Calculations on VHoBaO4 (Aem2) with PBE+U yield a unit-cell edge length a of 5.690 Å, a b lattice parameter of 5.538 Å and a c of 12.61 Å.
With DFT (PBEsol), we obtain for Ga4InAlP4As2 (Cm) ((100) plane strained biaxially by -1%) a unit-cell edge length a of 6.863 Å, a b lattice parameter of 11.74 Å, a c of 6.773 Å, a volumetric mass density of 4.482 g/cc, a mean nearest-neighbour distance of 2.373 Å and a smallest first-neighbour distance of aluminum of 2.376 Å.
Calculations on M'-TaLuO4 (P2/c) with r2SCAN meta-GGA yield a unit-cell edge length a of 5.068 Å, a b lattice parameter of 5.423 Å, a c of 5.251 Å, a volumetric mass density of 9.719 g/cc, a mean nearest-neighbour distance of 1.972 Å and an angle β between the conventional lattice vectors a and c of 96.13 °. Experiment gives it a = 5.237, b = 5.424, c = 5.058 Å (M'-type fergusonite, P2/a, ceramic, P2/a setting, powder XRD, on the paper's own axes). Experiment gives TaLuO4 (phase not stated) a density of 9.75 g/cm³.
With r2SCAN meta-GGA, we obtain for AlNa3P2 (C2/c) ((001) plane strained biaxially by -3%) a unit-cell edge length a of 8.959 Å, a b lattice parameter of 12.78 Å, a c of 6.123 Å, a volumetric mass density of 2.050 g/cc, a mean nearest-neighbour distance of 2.595 Å and a smallest first-neighbour distance of aluminum of 2.399 Å. Experimentally, unstrained AlNa3P2 (orthorhombic, Ibam) has a density of 1.94 g/cm³ (calculated from X-ray cell).
With PBE+U, we obtain for Sn3NiNaO8 (Cm) a unit-cell edge length a of 14.66 Å, a b lattice parameter of 3.209 Å, a c of 10.28 Å and an angle β between the conventional lattice vectors a and c of 133.4 °.
Calculations on tetragonal WO3 (P4/ncc) (+1.2% biaxial strain in the (001) plane) with r2SCAN meta-GGA yield a unit-cell edge length a of 5.283 Å, a c of 7.910 Å, a volumetric mass density of 6.975 g/cc, a mean nearest-neighbour distance of 1.821 Å, a smallest first-neighbour distance of tungsten of 1.741 Å and a first-shell W bond distance (max.) of 1.900 Å. When unstrained WO3 (P21/c) is measured, the density is 7.16 g/cm³ (specific gravity). When unstrained WO3 (P4/ncc) is measured, a = 5.288, c = 7.863 Å (diffraction).
Calculations on Mo2Co (Fm-3m) (at 3 GPa) with DFT-LDA yield a unit-cell edge length a of 5.611 Å, a volumetric mass density of 9.433 g/cc, a mean nearest-neighbour distance of 2.429 Å, a smallest first-neighbour distance of molybdenum of 2.429 Å, a first-shell Mo bond distance (max.) of 2.429 Å and a volumetric strain of -1.200 %.
Calculations on CuCoSi2 (Pmn2_1) with DFT (PBE) yield a unit-cell edge length a of 3.413 Å, a b lattice parameter of 5.184 Å, a c of 5.679 Å, a volumetric mass density of 5.905 g/cc and a mean nearest-neighbour distance of 2.294 Å.
With DFT (PBE), we obtain for TaSi2CGe2 (P3m1) ((0001) plane strained biaxially by -3%) a unit-cell edge length a of 3.432 Å, a c of 20.27 Å, a volumetric mass density of 6.336 g/cc, a mean nearest-neighbour distance of 2.162 Å, a smallest first-neighbour distance of carbon of 1.927 Å and a first-shell C bond distance (max.) of 2.057 Å.
Calculations on Bi2O2Se (I4/mmm) with DFT (PBE) yield a unit-cell edge length a of 3.924 Å, a c of 12.39 Å, a volumetric mass density of 9.204 g/cc, a mean nearest-neighbour distance of 2.536 Å, a smallest first-neighbour distance of bismuth of 2.341 Å and a first-shell Bi bond distance (max.) of 2.341 Å. In the lab, it shows a = 3.891, c = 12.21 Å (quoted from Boller 1973).
Calculations on ZrSiC2 (P3m1) with DFT (PBEsol) yield a unit-cell edge length a of 3.322 Å, a c of 22.06 Å, a volumetric mass density of 4.516 g/cc and a mean nearest-neighbour distance of 1.980 Å.
Calculations on TiHf2C3 (P-3m1) with DFT (PBEsol) yield a unit-cell edge length a of 3.194 Å, a c of 7.785 Å, a volumetric mass density of 10.64 g/cc and a mean nearest-neighbour distance of 2.243 Å.
With r2SCAN meta-GGA, we obtain for NbV2TiSi8 (Pmm2) a unit-cell edge length a of 3.463 Å, a b lattice parameter of 3.556 Å, a c of 13.38 Å, a volumetric mass density of 4.711 g/cc, a mean nearest-neighbour distance of 2.476 Å and a smallest first-neighbour distance of silicon of 2.381 Å.
Calculations on GaPt8Sc2Sb (R3m) (at 3 gigapascals) with DFT (PBEsol) yield a unit-cell edge length a of 5.233 Å, a c of 25.89 Å, a volumetric mass density of 14.95 g/cc and a mean nearest-neighbour distance of 2.689 Å.
Calculations on CoMnS (F-43m) with DFT (PBEsol) yield a unit-cell edge length a of 5.348 Å, a volumetric mass density of 6.337 g/cc and a mean nearest-neighbour distance of 2.316 Å.
With r2SCAN meta-GGA, we obtain for HfZrTa2O8 (Pm) a unit-cell edge length a of 5.394 Å, a b lattice parameter of 3.300 Å, a c of 7.799 Å, a volumetric mass density of 9.511 g/cc, a mean nearest-neighbour distance of 2.068 Å and an angle β between the conventional lattice vectors a and c of 107.2 °.
Calculations on Ru2SrBaO6 (Imm2) ((001) plane strained biaxially by +1%) with DFT-LDA yield a unit-cell edge length a of 5.563 Å, a b lattice parameter of 7.860 Å, a c of 5.499 Å, a volumetric mass density of 7.225 g/cc, a mean nearest-neighbour distance of 2.082 Å and a smallest first-neighbour distance of ruthenium of 1.963 Å.
Calculations on TiZrBa2O6 (P4/mmm) ((001) plane strained biaxially by -1.5%) with DFT (PBE) yield a unit-cell edge length a of 4.091 Å, a c of 8.314 Å, a volumetric mass density of 6.084 g/cc, a mean nearest-neighbour distance of 2.188 Å, a smallest first-neighbour distance of oxygen of 1.982 Å and a first-shell O bond distance (max.) of 2.176 Å.
With PBE+U, we obtain for EuRhGaAl3 (Pmma) a unit-cell edge length a of 7.806 Å, a b lattice parameter of 4.140 Å and a c of 7.145 Å.
Calculations on PbS2 (I4/mcm) with r2SCAN meta-GGA yield a unit-cell edge length a of 6.151 Å, a c of 7.550 Å, a volumetric mass density of 6.309 g/cc, a mean nearest-neighbour distance of 2.413 Å, a smallest first-neighbour distance of sulfur of 2.071 Å and a first-shell S bond distance (max.) of 2.071 Å.
Calculations on RbLaTi2S6 (P4/mmm) with DFT (PBEsol) yield a unit-cell edge length a of 4.746 Å, a c of 9.360 Å, a volumetric mass density of 4.036 g/cc and a mean nearest-neighbour distance of 2.541 Å.
With r2SCAN meta-GGA, we obtain for In2Ga2AsSb3 (Pm) a unit-cell edge length a of 7.640 Å, a b lattice parameter of 4.409 Å, a c of 7.646 Å, a volumetric mass density of 5.532 g/cc, a mean nearest-neighbour distance of 2.610 Å and an angle β between the conventional lattice vectors a and c of 109.4 °.
Calculations on RuAlLa2O6 (P4/mmm) with DFT-LDA yield a unit-cell edge length a of 3.824 Å, a c of 7.634 Å, a volumetric mass density of 7.464 g/cc, a mean nearest-neighbour distance of 2.042 Å, a smallest first-neighbour distance of aluminum of 1.828 Å and a first-shell Al bond distance (max.) of 1.912 Å.
Calculations on Ge5Si9 (C2) (+0.8% biaxial strain in the (001) plane) with DFT (PBE) yield a unit-cell edge length a of 12.56 Å, a b lattice parameter of 5.616 Å, a c of 8.768 Å, a volumetric mass density of 3.340 g/cc, a mean nearest-neighbour distance of 2.404 Å and a smallest first-neighbour distance of silicon of 2.380 Å.